We ran AM05 on BaBi2PdO5 in P4/mbm (remark: doubtful) and found that its electron effective mass is 1.26 electron masses. We ran TASK on Ba2Ag2ZrSe4S in Cm and found that its calculated smallest direct gap is 1.054 eV. We ran DFT (r2SCAN) on CsCuBr2I in I4/mmm and found that its volume is 34.1 Å³ per atom. We ran RPA@PBEsol on Fe2S3N in Cc (remark: doubtful: it includes the strain energy of another functional's geometry) and found that its energy relative to the Pm order is -33.26 meV/atom. When the Co-Ni-Cu compound Co2Ni2Cu in R3m is calculated with EAM (force field) (remark: without LO-TO splitting), the highest zone-center phonon is 302 cm⁻¹. Experimentally, ZnSnO3 (R-3) has an optical gap of 3.7 eV (at an unstated temperature, by optical absorption). When zinc tin oxide (ZnSnO3) in R32 is calculated with hybrid DFT (HSE06), the calculated smallest direct gap is 3.173 eV and the hole mass (harmonic mean over directions) is 1.721 m_e. When RuAl2 (Fddd) is measured, the band gap is 0.3 eV (polycrystal, 95% dense, Arrhenius fit of resistivity above 500 K). When TiSi2-type RuAl2 is calculated with r²SCAN+rVV10, the calculated band gap is 0.18 eV. We ran DFT (r2SCAN) on the Fe-Co-Pt compound FeCo4Pt8 in C2/m (at 8 GPa) (remark: doubtful: the average over energy may be far from the value at the Fermi level itself, and can even change the other way) and found that its density of states within about 0.4 eV of the Fermi level is 0.719 states/eV per atom. When CHCl3 in P6_3 (at 3 GPa) is calculated with DD-r²SCANH, the calculated band gap is 8.38 eV. When C16H24B2P2 in P-1 (at 1 GPa) is calculated with rVV10, the electron effective mass is 2.38 electron masses. When niobium molybdenum sulfide (NbMoS4) in P2/m is calculated with r²SCAN+D3(BJ), the volume is 18.8 Å³ per atom. When rutile VO2 in P42/mnm (spins up-down-up-down) is calculated with DFT-LDA, the energy relative to the parallel start is 19.36 meV per V atom. We ran PET-OMat-S (machine-learned potential) on ordered Sc0.25Ga0.5In0.25N in Pmm2 and found that its volume is 13.5 Å³ per atom. We ran DFT (r2SCAN) on the Mn-Ni-Al compound MnNi2Al3 in P4/mmm (remark: not the ground state; doubtful) and found that its elastic constant C44 is 129.1 GPa, its orbital moment of the most magnetic element is 0.015 μB, its Poisson's ratio (Hill average) is 0.257, its longitudinal speed of sound in a polycrystal is 6.364 km/s, its transverse speed of sound in a polycrystal is 3.638 km/s and its elastic Debye temperature is 519.5 K. When calcium titanium lead oxide (CaTiPb2O6) in P4mm (+1.5% biaxial strain in the (001) plane) is calculated with PET-OMat-S (machine-learned potential) (remark: doubtful: it relaxed to a cell whose proportions differ from the given one's by over 8%), the energy relative to the unstrained cell is 2.704 meV/atom and the mean in-plane stress, positive in tension is 1.790 GPa. We ran hybrid DFT (HSE06) on the Ca-Y-Pt compound Ca3YPt4 in I4/mmm (-0.75% uniaxial strain along [001]) and found that its calculated band gap is 0.00 eV. We ran r²SCAN+rVV10 on niobium molybdenum arsenide (Nb2MoAs6) in C222 (remark: doubtful: it includes the strain energy of another functional's geometry) and found that its formation energy is -0.16 eV per atom. As measured, TiGe2 (Fddd) has a band gap of 0 eV (metallic, no gap). When C54 TiGe2 in Fddd is calculated with rVV10+SOC, the calculated band gap is 0.00 eV. When titanium aluminum oxide (TiAlO3) in R-3 is calculated with DFT (r2SCAN), the volume is 9.5 Å³ per atom. When NaGaTe2 in Cccm is calculated with DFT (PBEsol) (remark: doubtful: the gap is so narrow that the bands may be inverted), the electron effective mass is 0.39 electron masses. When ordered Ta0.75Nb0.25Mo in P4/mmm is calculated with PET-OMat-S (machine-learned potential), the volume is 16.9 Å³ per atom. When copper nickel molybdenum oxide (Cu2NiMoO6) in R3 is calculated with DFT (r2SCAN), the largest spin moment on one atom is 1.629 μB. When the W-Cu-Al compound WCu3Al2 in P6_3/mmc is calculated with SevenNet-0 (machine-learned potential), the shear modulus (Hill average) is 25.96 GPa, the Young's modulus (Hill average) is 73.03 GPa, the elastic constant C11 is 174.2 GPa, the elastic constant C12 is 118.9 GPa, the elastic constant C13 is 96.07 GPa and the elastic constant C33 is 202.4 GPa. Experiment gives unstrained C6H6 (Pbca) an optical gap of 4.7 eV (lowest singlet exciton). When C6H6 in Pbca (+2.25% biaxial strain in the (010) plane) is calculated with MN12-SX, the calculated smallest direct gap is 5.333 eV.